Simulation summary

r²SCAN+U predicts that RbMnBr3 (P63/mmc) has an energy of formation of -1.6 eV/atom. In the lab, Mg3Sb2 (P-3m1) shows a formation enthalpy of -240 kJ/mol (298 K, thermochemical tables). HSEsol gives trigonal trimagnesium diantimonide (P-3m1, No. 164) an energy of formation of -0.5 eV/atom. r²SCAN predicts that monoclinic KTaWO6 (Cm, No. 8) has an energy of formation of -2.6 eV/atom. r²SCAN gives hexagonal Co3Ga2Sn (P-6m2, No. 187) an energy of formation of -0.1 eV/atom. r²SCAN+U predicts that NaMnVO4 (R-3) has an energy of formation of -2.3 eV/atom. r²SCAN+U gives γ-CoV2O6 (P-1) an energy of formation of -2.1 eV/atom. r²SCAN predicts that tetragonal MnFeCo4P2 (P4/nmm, No. 129) has an energy of formation of -0.3 eV/atom. r²SCAN+rVV10 gives tetragonal europium(III) arsenate (I41/a, No. 88) an energy of formation of -2.4 eV/atom. r²SCAN predicts that HfZr2O6 (C2/c) has an energy of formation of -3.7 eV/atom. GGA-PBE gives MnFe2ZrTe2 (P-4m2) an energy of formation of -0.2 eV/atom. HSE predicts that LuNiO3 (P21/c) has an energy of formation of -2.4 eV/atom. r²SCAN gives monoclinic U2Mo3Si4 (P21/c, No. 14) an energy of formation of -0.5 eV/atom.